Calculated properties

| Compound | Space group | Case | Functional | Result | lab value |
|---|---|---|---|---|---|
| Mg$_{4}$Te$_{3}$S | Pmm2 | - | DFT (r2SCAN) | ΔH$_{f}$ -1.2 eV atom⁻¹ | - |
| FeIn(BO$_{3}$)$_{2}$ | R$\bar{3}$ | transition: Néel | HSE06 fit to orders | HSE06 Weiss constant from a fit to ordered spin states -31 K | - |
| rock-salt TiC | - | - | DFT (r2SCAN) | ΔH$_{f}$ -1.0 eV atom⁻¹ | formation enthalpy -183.4 kJ/mol, or -0.9504 eV/atom (298 K) |
| thallium copper niobium sulfide (TlCu$_{2}$NbS$_{4}$) | Ama2 | - | r2SCANh | magnetization M 0.0 μ_B/atom | - |
| Ca$_{2}$SF$_{2}$ | P$\bar{3}$m1 | (01$\bar{1}$2)-oriented surface | DFT (r2SCAN) | surface energy σ 0.6 J/m^2 | - |
| Li2BeGeSe4 | I-4 | - | DFT (r2SCAN) | G-modulus 21 GPa; Young's modulus 55 GPa | - |
| Ca$_{4}$P$_{6}$O$_{19}$ | P$\bar{1}$ | - | hybrid DFT (HSE06) | computed VBM–CBM gap 7.4 eV | - |
| strontium scandium oxide (Sr$_{3}$Sc$_{4}$O$_{9}$) | R32 | - | r2SCAN+rVV10 | G-modulus 65 GPa; Young's modulus 168 GPa | - |
| Zr-Co-Zn compound Zr$_{3}$Co$_{8}$Zn | R3m | double counting: fixed, kelvin: 600 | r2SCAN+DMFT at 600 K with a fixed double counting | magnetic-ion share of the DMFT DOS at the gap edge where that share is smaller (0 if gapless or if a wide band sets the gap) 0.00 % | - |
| Ca$_{4}$Se$_{3}$Cl$_{2}$ | R$\bar{3}$m | - | r2SCAN+rVV10 | magnetization M 0.0 μ_B/atom | - |
| Hf-Co-Be compound Hf$_{6}$Co$_{8}$Be$_{15}$ | R3m | double counting: fixed, bands: pbesol, kelvin: 600 | PBEsol+DMFT at 600 K with a fixed double counting | magnetic-ion share of the DMFT DOS at the gap edge where that share is smaller (0 if gapless or if a wide band sets the gap) 0.00 % | - |
| yttrium gallium oxide (Y$_{3}$GaO$_{6}$) | Cmc2$_{1}$ | - | hybrid DFT (HSE06) | computed VBM–CBM gap 5.5 eV | band gap 5.49 eV (powder, UV-visible absorption) |